Simulation summary

formula & symmetry & case & expt. & theory & remark & cell volume per atom [A^3/atom] \\
\hline
alpha-CTa$_2$ & - & at 5 GPa & CTa2 (P-3m1) at ambient pressure: volume 13.77 Å³/atom (293 K, diffraction) & PET-OMat-S (machine-learned potential) & - & 13.7 \\
Al$_3$Co$_2$Ta & P4/mmm & - & - & PBEsol & - & 12.9 \\
MoN$_2$Zn & P$\bar{6}$m2 & - & - & PBEsol & - & 9.8 \\
AuFPbSe & P4/nmm & - & - & PBEsol & - & 19.4 \\
Cs$_2$NiRhS$_4$ & P2/c & uniaxially strained by -1% along [010] & - & SevenNet-l3i5 (machine-learned potential) & - & 22.7 \\
Br & I4/mmm & - & Br (Cmce): volume 31.89 Å³/atom (5 K, diffraction) & PBEsol+D3(BJ) & - & 26.4 \\
tetragonal HfO$_3$Sr & I4/mcm & uniaxially strained by -1.5% along [110] & - & SCAN+rVV10 & - & 13.3 \\
CuHfTi & P4/nmm & +1.5% (110) biaxial strain & - & PET-MAD-S 1.6 (machine-learned potential) & - & 17.0 \\
Hf5FeZn4 & P4/mmm & - & - & SevenNet-l3i5 (machine-learned potential) & doubtful: it relaxed to a cell whose proportions differ from the given one's by over 8% & 17.6 \\
Ti4Mo3 & Cm & -1% biaxial strain in the (010) plane & - & PBEsol & - & 15.5 \\
double perovskite La$_2$LiNbO$_6$ & - & uniaxially strained by +1% along [001] & - & PBEsol & - & 12.7 \\
InY$_4$Zn$_3$ & R$\bar{3}$m & -1% (11$\bar{2}$0) biaxial strain & - & PBEsol & - & 22.5 \\
Cs$_2$I$_6$InLu & P4/mmm & P4/mmm atomic arrangement with 33% mixed pairs & - & PBEsol & - & 46.4 \\
AlAu$_5$ & P4/mmm & - & - & optB88-vdW & - & 17.7 \\
PuSb & Fm$\bar{3}$m & - & volume 30.39 Å³/atom (diffraction) & PBEsol & - & 28.9 \\
Al$_2$Au$_3$La & P6/mmm & - & - & MS-PBEl & - & 19.8 \\
Lu$_2$SSe$_2$ & Immm & uniaxially strained by -2% along [001] & - & r2SCAN & - & 25.6 \\
Sr2TiNbO6 & Fm-3m & - & - & r2SCAN & - & 12.6 \\
AlAsIn$_2$P$_2$ & Cm & - & - & PBEsol & - & 24.4 \\
CoAg & R-3m & +0.8% biaxial strain in the (0001) plane & - & PBEsol & - & 13.8 \\
BaO$_8$V$_3$ & C2/m & - & - & PET-OMat-S (machine-learned potential) & - & 16.0 \\
Ru$_3$Ti$_5$ & P4/mmm & +1.6% (100) biaxial strain & - & PET-OMat-S (machine-learned potential) & - & 15.5 \\
C$_7$Si & Cm & - & - & r2SCAN & - & 6.9 \\
Cd6SSeTe4 & P3m1, #156 & - & - & PBEsol & - & 31.6 \\